Simulation summary

tetragonal ZrPbO4 in I4_1md, tetragonal by evGW0@r2SCAN => calculated minimum direct energy gap 1.865 eV
GaTaO4 in C2/m by GW (G0W0@r2SCAN) => calculated minimum direct energy gap 6.582 eV
1T-HfSe2 in P-3m1, trigonal, uniaxially strained by +1% along [0001] by M11-L => calculated minimum direct energy gap 1.802 eV; vs expt.: unstrained HfSe2 (1T, P-3m1): smallest direct gap 2.02 eV (reflectivity)
monoclinic ordered Al0.5In0.5SiS3 in Cm, monoclinic by r2SCAN+D3(BJ) => calculated minimum direct energy gap 1.950 eV
orthorhombic Rb3K3Hg3Te2Se in Imm2, orthorhombic, at a pressure of 2 GPa by M08-HX => calculated minimum direct energy gap 4.533 eV
trigonal RaInO6I in P312, trigonal by r2SCAN+D4 => calculated minimum direct energy gap 2.897 eV
tetragonal SrAl2S4 in I422, tetragonal by DD-r2SCANH => calculated minimum direct energy gap 5.767 eV
orthorhombic ordered BaSe0.25Te0.75 in Cmmm, orthorhombic, +1.6% (001) biaxial strain, out-of-plane dimension fixed by revM11 => calculated minimum direct energy gap 6.760 eV